BiFePbBaO6 in F-43m; LAK; magnetic moment: 0.31 μ_B/atom
rhombohedral chromium(III) chloride, -2.25% uniaxial strain along [11-20], other dimensions held; r²SCAN+rVV10; magnetic moment: 0.75 μ_B/atom; vs experiment: unstrained CrCl3 (rhombohedral low-temperature phase, R-3): saturation moment per atom 0.75 μB (in a saturating field, 2 K, magnetization)
intermetallic NiFe in Pm-3m; DFT-PBEsol; magnetic moment: 1.70 μ_B/atom; vs experiment: NiFe (alloy, Fm-3m): saturation moment per atom 1.64 μB (magnetic induction)
Mg3FeF8 (magnesium iron fluoride) in Cmmm, +5.4% shear strain between [010] and [100]; DFT (LDA); magnetic moment: 0.33 μ_B/atom
Li2IrFeO4 (lithium iridium iron oxide) in R-3m; DFT-PBE (remark: doubtful: the run may have ended in a false, metastable or unconverged electronic or spin state); magnetic moment: 0.25 μ_B/atom
Li8MnZnSi3 (lithium manganese zinc silicide) in R3c; DFT-PBE; magnetic moment: 0.00 μ_B/atom
PVTe4 in Cmmm, at 0.5 GPa; DFT-PBEsol; magnetic moment: 0.17 μ_B/atom
Y2CoMnO6 (yttrium cobalt manganese oxide) in P21/c; DFT-r2SCAN; magnetic moment: 0.60 μ_B/atom